We ran GGA-PBEsol on FeAg8 in I4/mmm and found that its D(E) averaged from about 0.2 eV below to about 0.2 eV above EF is 0.710 states/eV per atom, its spin polarization around the Fermi energy is -64.77 % and its highest spin magnetic moment among all atomic sites is 2.971 Bohr magnetons. We ran rVV10 on CO2-III and found that its calculated lowest direct band-gap energy E_dir is 6.752 eV. When Gd2Co2B3C in P1 (external pressure of 6 GPa) is calculated with r²SCAN, the D(E) averaged from about 0.2 eV below to about 0.2 eV above EF is 0.410 states/eV per atom, the spin polarization around the Fermi energy is 19.29 % and the highest spin magnetic moment among all atomic sites is 7.019 Bohr magnetons. We ran r²SCAN on Pb4Fe3O8F in P4/mmm (external pressure of 3 GPa) and found that its lattice parameter along the a axis is 3.853 Å, its cell length c is 14.97 Å, its crystal density is 8.542 g/cm^3, its mean nearest-neighbour (NN) spacing is 2.152 Å and its mean F-site bond distance (CN = 22) is 3.472 Å. We ran HSE on Ca4RuO6 in R-3c and found that its highest spin magnetic moment among all atomic sites is 1.561 Bohr magnetons. When ordered GaTe0.5S0.5 in P-3m1 (P-3m1-ordered, unlike-pair fraction 0%) is calculated with B3PW91, the calculated band gap is 1.9 eV. When SnAsS3 in R-3 is calculated with r2SCAN+rVV10, the atomic volume is 25 Å^3/atom. We ran r²SCAN on Ta4NbW5 in P4/mmm and found that its ΔHf is -0.1 eV/atom. When Pt2PdNi4 in R3m (ferromagnetically ordered) is calculated with GGA-PBEsol, the magnetic moment is 0.5 Bohr magnetons per atom. We ran HSE on chalcopyrite MgSiAs2 (-4.5% biaxial strain in (100), no Poisson relaxation) and found that its calculated band gap is 1.5 eV. Experimentally, unstrained MgSiAs2 (I-42d) has a band gap of 1.83 eV. When SbB2NAs2 in Imm2 is calculated with r2SCAN+D3(BJ), the D(E) averaged from about 0.2 eV below to about 0.2 eV above EF is 0.218 states/eV per atom. We ran GGA-PBEsol on ordered Hf0.5Ti0.5GeO4 in C2/m (at the lattice parameters of HfSnGe2O8) and found that its Debye temperature ΘD from the average sound velocity is 621.6 K. When YNi2C2 in Fddd is calculated with PBEsol+DMFT, the largest local d moment surviving at long times in the paramagnet is 0.057 Bohr magnetons, the max. instantaneous d moment is 1.109 Bohr magnetons and the quasiparticle mass enhancement 1/Z is 1.120. We ran r²SCAN on Ba2PbAl in R3m and found that its D(E) averaged from about 0.2 eV below to about 0.2 eV above EF is 0.692 states/eV per atom and its average Fermi velocity is 3.601 10⁵ m/s. We ran r²SCAN on TiGaH6 in R-3m and found that its ΔHf is 0.3 eV/atom. We ran r²SCAN on ordered In0.3Ga0.3Al0.4P0.6As0.4 in Cm and found that its crystal density is 4.169 g/cm^3, its mean nearest-neighbour (NN) spacing is 2.418 Å, its lattice parameter along the a axis is 32.82 Å, its lattice parameter b is 4.011 Å, its cell length c is 6.958 Å and its lattice parameter β (conventional cell) is 93.91 deg.